Calculated properties

DD-RSH-CAM predicts that orthorhombic Ba2MgAs2 (Ibam) has a calculated smallest direct gap of 1.304 eV.

HSE gives monoclinic AlGaTeSSe (Pc) a calculated smallest direct gap of 2.917 eV.

DD-RSH-CAM predicts that rhombohedral BaSnO3 (R-3) (at 10 GPa) has a calculated smallest direct gap of 6.544 eV. Experiment gives BaSnO3 (cubic perovskite, Pm-3m) at ambient pressure a smallest direct gap of 3.57 eV (single crystal, 300 K, STEM-EELS).

GGA-PBEsol predicts that monoclinic Zn2GaAl3O8 (Cm) has a calculated smallest direct gap of 2.270 eV.

HSE06+D3(BJ) predicts that rhombohedral ZnIn2Se4 (R3m) has a calculated smallest direct gap of 0.736 eV. Experimentally, ZnIn2Se4 (phase not stated) has a smallest direct gap of 2.0 eV.

GW (G₀W₀@HSE06) predicts that monoclinic C7H5As (Pc) has a calculated smallest direct gap of 5.297 eV.

HSE12 predicts that Mg5TeSe4 (Immm) has a calculated smallest direct gap of 1.887 eV and a hole mass (harmonic mean over directions) of 0.429 m_e.

GGA-PBEsol gives orthorhombic Mg3ZnO4 (Pmmm) (+2% biaxial strain in the (100) plane) a calculated smallest direct gap of 3.106 eV.